DFT results

Task: estimate the WC result for LiC in Immm (+1.6% biaxial strain in the (001) plane).
Answer: calculated smallest direct gap 3.266 eV

Q: What does HSEsol give for cubic AlSb (4 GPa)?
A: The calculated smallest direct gap is 2.875 eV.
When AlSb (F-43m) at ambient pressure is measured, the smallest direct gap is 2.2 eV (Gamma-point gap).

Q: What does PBEsol give for Ga<sub>2</sub>AlN<sub>3</sub> in #156?
A: The calculated smallest direct gap is 2.302 eV.
In the lab, Ga2AlN3 (alloy, P63mc) shows a band gap of 4.09 eV (film, photoluminescence peak).

Q: What does PBEsol give for zinc-blende AlAs (uniaxial ε_[111] = +2.25%, ε<sub>⊥</sub> = 0)?
A: The calculated smallest direct gap is 1.618 eV.
Experiment gives unstrained AlAs (cubic, F-43m) a smallest direct gap of 2.95 eV.

Q: What does GW (G₀W₀@PBE) give for zinc-blende GaAs in F-43m (-3% biaxial strain in the (001) plane)?
A: The calculated smallest direct gap is 1.488 eV.
Experimentally, unstrained GaAs (cubic, F-43m) has a band gap of 1.4 eV (298 K).

Q: What does HSE06@PBE give for 2H-MoSSe (+2% isotropic strain within the (0001) plane)?
A: The calculated smallest direct gap is 1.800 eV.

Q: What does TASK give for TiNiSi in #216 (+2.4% strain applied along the [001] axis)?
A: The calculated smallest direct gap is 1.722 eV.

Q: What does GW (G₀W₀@PBE) give for rutile SnO2 in P42/mnm (+3% biaxial strain in the (001) plane)?
A: The calculated smallest direct gap is 2.081 eV.
When unstrained SnO2 (tetragonal, P42/mnm) is measured, the band gap is 3.6 eV.

Task: estimate the RPBE+D3 result for zinc-blende GaSb in #216 (2 GPa).
Answer: calculated smallest direct gap 0.508 eV
Experimentally, GaSb (cubic, F-43m) at ambient pressure has a band gap of 0.72 eV (300 K).

Task: estimate the mBJ result for AlN in #216.
Answer: calculated smallest direct gap 5.274 eV
Experiment gives AlN (F-43m) a smallest direct gap of 5.93 eV (film, spectroscopic ellipsometry).

Q: What does AM05 give for Nowotny–Juza LiZnP?
A: The calculated smallest direct gap is 1.685 eV.

Task: estimate the PBE result for pyrite-type RuS<sub>2</sub>.
Answer: calculated smallest direct gap 0.804 eV
Measurements on RuS2 (Pa-3) find a smallest direct gap of 1.85 eV.

Q: What does GW (G₀W₀@PBE) give for rock-salt SrSe in Fm-3m?
A: The calculated smallest direct gap is 4.116 eV.
Measurements on it find a smallest direct gap of 4.47 eV (NaCl structure, 2 K, at X).

Task: estimate the PBEsol result for NaLi2Sb in Fm-3m (at 7.5 GPa).
Answer: calculated smallest direct gap 2.534 eV

Task: estimate the GW (G₀W₀@PBEsol) result for KBr in Fm-3m (on the lattice of KI).
Answer: calculated smallest direct gap 6.725 eV
When unstrained KBr (Fm-3m) is measured, the band gap is 7.6 eV.

Task: estimate the PW91 result for rutile GeO<sub>2</sub> (+1.5% isotropic strain within the (001) plane).
Answer: calculated smallest direct gap 1.432 eV
As measured, unstrained GeO2 (rutile, P42/mnm) has a band gap of 4.6 eV.

Task: estimate the r²SCAN result for fluorite CdF<sub>2</sub> (3 GPa).
Answer: calculated smallest direct gap 4.290 eV
In the lab, CdF2 (Fm-3m) at ambient pressure shows a smallest direct gap of 8.4 eV.

Q: What does PBE0@PBE give for AlBNP in #160?
A: The calculated smallest direct gap is 3.203 eV.

Q: What does r²SCAN give for w-BN in #186?
A: The calculated smallest direct gap is 8.954 eV.
Experimentally, BN (hexagonal (h-BN), P63/mmc) has a smallest direct gap of 6.4 eV (film, 300 K, photocurrent spectroscopy).

Task: estimate the HSE06@PBE result for Mg<sub>3</sub>NF<sub>3</sub> in #221 (+2.4% isotropic strain within the (111) plane).
Answer: calculated smallest direct gap 4.845 eV

Task: estimate the HSE06@PBE result for rock-salt CaS in #225 (+1.6% isotropic strain within the (001) plane).
Answer: calculated smallest direct gap 4.418 eV
As measured, unstrained CaS (Fm-3m) has a smallest direct gap of 5.3 eV.

Q: What does HSE06@PBE give for B1 BaS (-2% isotropic strain within the (001) plane)?
A: The calculated smallest direct gap is 3.018 eV.
Measurements on unstrained BaS (NaCl type, Fm-3m) find a smallest direct gap of 3.94 eV (single crystal, 2 K, direct gap at X point).

Q: What does HSE06@PBE give for WSeTe in R3m?
A: The calculated smallest direct gap is 1.926 eV.

Q: What does PBE+D3 give for cuprite Cu<sub>2</sub>O (under biaxial strain of +1% in the (001) plane, other dimensions fixed)?
A: The calculated smallest direct gap is 0.454 eV.
As measured, unstrained Cu2O (Pn-3m) has a band gap of 2.0 eV (bulk).